Simulation summary

NaPoSe2 (space group I41/amd) by LDA => calculated band gap 0.00 eV
C₂HfNb₂ (space group C2/m, no. 12), niobium-site tungsten (W_Nb), substitution level 1/14 by r²SCAN => density of states within about 0.4 eV of the Fermi level 0.297 states/eV per atom
NdP (space group Fm-3m), (001) surface, 5.8 Å film by HSE06 => ionization potential 3.87 eV
Al₂CLaMn₂ (space group P4/mmm, no. 123), neutral aluminum vacancy (V_Al), 24-atom simulation cell, with respect to the elemental phases by SCAN+rVV10 (remark: doubtful: it includes the strain energy of another functional's geometry) => defect formation energy 1.39 eV
InScTe₃ (space group Cc, no. 9), scandium-site yttrium (Y_Sc), substitution level 1/6 by MS-PBEl => calculated widest gap near the Fermi level 0.705 eV, calculated gap between filled and empty levels 0.705 eV
Ga₂Te₅ (digallium pentatelluride) (space group C2/m, no. 12), freestanding sheet, 1-layer-thick film by HSE06+D3 => calculated smallest direct gap 1.650 eV [observed: Ga2Te5 (I4/m): smallest direct gap 1.36 eV (film, optical absorption corrected for scattering)]
Y4SnN2S (space group P-6m2), Te substituting for S, 1 in 4 by BLYP => density of states within about 0.4 eV of the Fermi level 0.340 states/eV per atom
Ca2MgRh2 (space group C2/m) by PBEsol => elastic Debye temperature 293.3 K